DFT results

monoclinic Sn3InLu2O6 (space group C2/m, no. 12) was studied in HISS, where its calculated band gap equals 0.00 eV.
InAlB2N4 (space group Pm) (-2.25% uniaxial strain along [001], other dimensions held) was studied in DFT-HSE06, where its calculated band gap equals 3.74 eV.
Within DFT-HSE06, MgLa2 (space group Cmcm) (+1% biaxial strain in the (001) plane) is found to have a calculated band gap of 0.00 eV.
Within DFT-r2SCAN, tetragonal Al2GaInN4 (space group P-42m, no. 111) is found to have a calculated band gap of 2.38 eV.
orthorhombic SbH (antimony monohydride) (space group Aem2, no. 39) was studied in HSE06+D3(BJ), where its calculated band gap equals 0.00 eV.
Within DFT-HSE06, BaIrCuZn (space group R3m) is found to have a calculated band gap of 0.00 eV.
alpha-diplatinum silicide (+2% [001] uniaxial strain, lateral dimensions fixed) was studied in DFT-r2SCAN, where its calculated band gap equals 0.00 eV.
orthorhombic AlKS2 (space group Ama2, no. 40) was studied in WC, where its calculated band gap equals 3.26 eV.
Within DFT-HSE06, monoclinic Cd3TeS2 (space group C2, no. 5) (remark: doubtful) is found to have a calculated band gap of 1.22 eV.
orthorhombic PtIr5 (space group Cmmm, no. 65) ((001) biaxial strain, ε = +1%) was studied in DFT-PBEsol, where its calculated band gap equals 0.00 eV.
Within DFT-HSE06, tetragonal PbHgLi2Te4 (space group I-42m, no. 121) is found to have a calculated band gap of 0.64 eV.
hexagonal CdBaOPo (space group P6_3mc, no. 186) was studied in DFT-HSE06, where its calculated band gap equals 1.51 eV.
Within DFT-PBEsol, hexagonal NiMn5 (space group P-62m, no. 189) is found to have a calculated band gap of 0.00 eV.
Within LDA+U, rhombohedral CrPbF6 (space group R-3, no. 148) is found to have a calculated band gap of 0.00 eV.
CsInS2 (space group C2/c) was studied in DD-RSH-CAM, where its calculated band gap equals 4.66 eV.
Within LDA (VWN), cubic CuRhAgSi (space group F-43m, no. 216) is found to have a calculated band gap of 0.00 eV.
orthorhombic In5As3SO2 (space group Pmm2, no. 25) (+0.8% strain applied along the [100] axis) was studied in PBEsol+D3, where its calculated band gap equals 0.00 eV.
Within DFT-HSE06, monoclinic SnSi2Ge2O9 (space group C2, no. 5) is found to have a calculated band gap of 4.74 eV.
tetragonal Sr2GeO4 (strontium orthogermanate) (space group I4/mmm, no. 139) was studied in DFT-HSE06, where its calculated band gap equals 4.54 eV.
tetragonal Ba2In2O5 (barium indate) (space group P4/mmm, no. 123) was studied in DD-PBE0+SOC, where its calculated band gap equals 2.00 eV. As measured, Ba2In2O5 (Ima2) has an optical gap of 2.94 eV (at an unstated temperature, by diffuse reflectance spectroscopy, on a polycrystal).
Within DFT-PBEsol, triclinic VKOBr3Cl (space group P1, no. 1) ((001) biaxial strain, ε = -0.75%) is found to have a calculated band gap of 0.80 eV.
Within DFT-HSE06, rhombohedral LaTeF (space group R-3m, no. 166) is found to have a calculated band gap of 1.61 eV.
Within DFT (LDA), rhombohedral AlGa3BAs5 (space group R3m, no. 160) (remark: doubtful: the gap is so narrow that the bands may be crossed or inverted) is found to have a calculated band gap of 0.08 eV.
stannite Cu2ZnGeSe4 (space group I-42m) was studied in DFT-HSE06, where its calculated band gap equals 0.83 eV. In experiments on Cu2ZnGeSe4 (tetragonal), the band gap is 1.63 eV.